Experiment gives V3Sb (Pm-3n) a band gap of 0 eV (A15, a metal, no gap). When A15 V3Sb is calculated with GAM, the calculated band gap is 0.0 eV.

We ran r²SCAN+SOC on ScHf2Pt3 (space group P4/mmm, tetragonal) and found that its volume is 18 Å³/atom.

When CsRb2Au3Sb2 (space group R-3m) is calculated with DD-r²SCANH, the calculated band gap is 1.9 eV.

When CdMn2SnO6 (space group R3, rhombohedral) is calculated with GGA-PBEsol, the largest spin moment on one atom is 3.808 μB.

When Sc2FeCuCo4C2 (space group I4/mmm, tetragonal) (at 8 GPa) is calculated with HSE06, the density of states within about 0.2 eV of the Fermi level is 0.371 states/eV per atom.

We ran r²SCAN+D4 on AgSiAs (space group R3m) and found that its volume is 23 Å³/atom.

Measurements on unstrained Co3Si (P63/mmc) find a = 4.98, c = 4.07 Å (powder). When Co3Si (space group P63/mmc, hexagonal) (uniaxial [0001] strain of +2.4%) is calculated with r²SCAN, the lattice constant a is 4.867 Å, the lattice constant c is 4.003 Å, the density is 8.287 g/cm³, the mean distance to the nearest neighbour is 2.429 Å, the shortest distance from Co to its first shell of neighbours is 2.427 Å and the longest distance from Co to its first shell of neighbours is 2.447 Å.

We ran LDA on Y3InS6 (space group R3, rhombohedral) (remark: without LO-TO splitting) and found that its top optical phonon is 333 cm-1.

We ran r²SCAN on FeRh2In (space group P4/mmm, tetragonal) (uniaxial [100] strain of -4.5%) and found that its net moment is 1.1 μB/atom.

When Si4C3Ge (space group I-42m) (at 5 GPa) is calculated with GGA-PBEsol, the lowest optical phonon at the zone centre (negative if imaginary) is 205.8 cm⁻¹.

We ran r²SCAN+SOC on ScCu4Sn (space group F-43m) and found that its volume is 15 Å³/atom.

We ran GGA-PBEsol on CsAuCl6 (space group R-3) (remark: doubtful) and found that its hole mass (harmonic mean over directions) is 4.308 m_e.

We ran GGA-PBEsol on K3ZnF6 (space group P-1, triclinic) ((001) biaxial strain, ε_∥ = +3%, ε_⊥ = 0) and found that its lowest optical phonon at the zone centre (negative if imaginary) is 39.55 cm⁻¹.

When LiAgPtSn (space group F-43m, cubic) is calculated with PET-OMAD-S (machine-learned potential), the energy of formation is -0.4 eV/atom.

We ran r²SCAN+SOC on Mg2TaIn (space group P4/mmm, tetragonal) and found that its energy of formation is 0.1 eV/atom.

We ran vdW-DF-C09 on RbLiHgF6 (space group P312, trigonal) and found that its volume is 17 Å³/atom.

When Hf2Co (space group P-3m1, trigonal) (keeping the Hf2Ru lattice) is calculated with GGA-PBEsol (remark: without LO-TO splitting), the top optical phonon is 156 cm-1.

We ran HSE06 on FeBe3 (space group P4/mmm) (-1.6% uniaxial strain along [110]) (remark: not the ground state; doubtful: it relaxed to a cell whose proportions differ from the given one's by over 8%) and found that its volume is 9 Å³/atom.

When Mg4ZnCdSe6 (space group C2/m, monoclinic) is calculated with HSE06, the volume is 21 Å³/atom.

We ran r²SCAN+D3(BJ) on SiGeS2Se2 (space group C2/m, monoclinic) and found that its density of states within about 0.4 eV of the Fermi level is 0.146 states/eV per atom and its highest zone-centre vibration of the computed cell is 530.7 cm⁻¹.

We ran PET-OMat-S (machine-learned potential) on Pt4GeSi (space group P4/mmm, tetragonal) and found that its lowest optical phonon at the zone centre (negative if imaginary) is 71.12 cm⁻¹.

When K2PCl5 (space group I4mm, tetragonal) is calculated with r²SCAN+D3(BJ), the static permittivity is 9.

When BaIrNiCu (space group R3m) (+1.6% biaxial strain in the (0001) plane, other dimensions held) is calculated with r²SCAN (remark: without LO-TO splitting), the top optical phonon is 221 cm-1.

We ran r²SCAN+D3(BJ) on CsAgOsO4 (space group I-4, tetragonal) and found that its hole mass (harmonic mean over directions) is 3.186 m_e.

When Sn3SbO4F3 (space group R3, rhombohedral) is calculated with GGA-PBEsol, the hole mass (harmonic mean over directions) is 1.980 m_e, the shear modulus (Hill average) is 6.75 GPa, the Young's modulus (Hill average) is 17.80 GPa, the elastic constant C11 is 21.32 GPa and the elastic constant C12 is 5.78 GPa.

We ran rVV10 on RuNiCuGa (space group F-43m, cubic) and found that its bulk modulus is 177 GPa.

We ran r²SCAN+D3(BJ) on TiNbSe4 (space group P2/m, monoclinic) ((001) in-plane biaxial strain of -1%) (remark: without LO-TO splitting) and found that its top optical phonon is 320 cm-1.

When Tl3VSeS3 (space group R3m, rhombohedral) is calculated with HSE06, the volume is 29 Å³/atom.

We ran DD-RSH-CAM on CdZn4Te5 (space group P3m1, trigonal) ((0001) in-plane biaxial strain of +1%) and found that its calculated band gap is 2.2 eV.

When MgGaAlSe2Te2 (space group P1, triclinic) is calculated with AK13, the calculated band gap is 2.6 eV.

When YNaSTe (space group R3m) is calculated with N12-SX, the volume is 27 Å³/atom.

We ran HSE06 on LaAu4Pd (space group F-43m) and found that its calculated band gap is 0.0 eV.